{"compound": "SrRh3Sn2", "space_group": "P6mm", "system": "on the lattice of CaRh3Sn2", "method": "hybrid DFT (HSE06)", "calculated bandgap energy [eV]": 0.00}
{"compound": "tetragonal RhAl2In", "space_group": "I-4m2", "method": "DFT (PBEsol)", "calculated bandgap energy [eV]": 0.00}
{"compound": "rhombohedral Ga2Al2PBi3", "space_group": "R3m", "system": "with the lattice vectors of Ga2Al2PSb3", "method": "HSE12s", "calculated bandgap energy [eV]": 0.00}
{"compound": "LiBeP", "space_group": "R-3m", "method": "hybrid DFT (HSE06)", "calculated bandgap energy [eV]": 1.73}
{"compound": "tetragonal B3N2P", "space_group": "I-4m2", "system": "under an applied pressure of 3 GPa", "method": "GFN1-xTB (tight binding)", "calculated bandgap energy [eV]": 3.24}
{"compound": "Ba2SeTe", "space_group": "R-3m", "method": "hybrid DFT (HSE06)", "calculated bandgap energy [eV]": 2.34}
{"compound": "rhombohedral InGaSc2N4", "space_group": "R3m", "method": "DFT (PBEsol)", "calculated bandgap energy [eV]": 1.31}
{"compound": "rhombohedral Ge4MgSSe4", "space_group": "R3m", "method": "hybrid DFT (HSE06)", "calculated bandgap energy [eV]": 1.03}
{"compound": "rhombohedral Ga2Al3P3As2", "space_group": "R3m", "system": "+1% isotropic strain within the (0001) plane", "method": "BLYP", "calculated bandgap energy [eV]": 1.21}
{"compound": "rhombohedral AuAlS2", "space_group": "R-3m", "method": "HSE06+D3(BJ)", "calculated bandgap energy [eV]": 2.43}
{"compound": "rhombohedral Ta2V3Co", "space_group": "R-3m", "method": "hybrid DFT (HSE06)", "calculated bandgap energy [eV]": 0.00}
{"compound": "cubic GaAl3N4", "space_group": "P-43m", "method": "MVS", "calculated bandgap energy [eV]": 4.09, "experiment": "Al0.75Ga0.25N (alloy, wurtzite, P63mc): band gap = 5.25 eV (film, 300 K, deep-UV photoluminescence)"}